First-principles data

Zn$_{2}$HgMg$_{2}$Te$_{5}$ (space group Cm); DFT (PBE); computed widest gap near the Fermi level: 0.536 eV; computed gap between filled and empty levels: 0.536 eV
CsCl-type cesium iodide; HSE06 hybrid DFT; computed widest gap near the Fermi level: 4.676 eV; computed gap between filled and empty levels: 4.676 eV [measured: band gap 6.2 eV]
Zn$_{3}$Mg$_{3}$S$_{5}$Se (space group P3m1), neutral antisite Se on the S sublattice (site 5 of 5), 36-atom cell; mBJ; computed widest gap near the Fermi level: 3.328 eV; computed gap between filled and empty levels: 3.328 eV
Al$_{2}$GaInN$_{4}$ (space group P$\bar{4}$2m), neutral N self-interstitial, 64-atom cell; HSE06 hybrid DFT; computed widest gap near the Fermi level: 2.397 eV; computed gap between filled and empty levels: 2.397 eV; net spin moment of the cell: 1 μB; largest spin moment on one atom: 0.242 μB
CsYCdSe3 (space group Cmcm); PW91; computed widest gap near the Fermi level: 2.179 eV; computed gap between filled and empty levels: 2.179 eV [measured: optical gap 2.54 eV (for light along the 11.1 Å axis, at an unstated temperature, by optical absorption, on a single crystal)]
InScYN$_{3}$ (space group I4mm), neutral antisite Sc on the Y sublattice, 30-atom cell; WC; computed widest gap near the Fermi level: 0.593 eV; computed gap between filled and empty levels: 0.593 eV
Ge$_{3}$Si$_{3}$N$_{8}$ (space group R3), O-for-N substitution (next to 3 Ge), 1 in 16; DFT (PBEsol); computed widest gap near the Fermi level: 2.329 eV; computed gap between filled and empty levels: 0.000 eV
Al$_{4}$P$_{3}$As (space group Cm), neutral P vacancy defect (site 3 of 3), 32-atom cell; HSE06 hybrid DFT; computed widest gap near the Fermi level: 1.518 eV; computed gap between filled and empty levels: 0.000 eV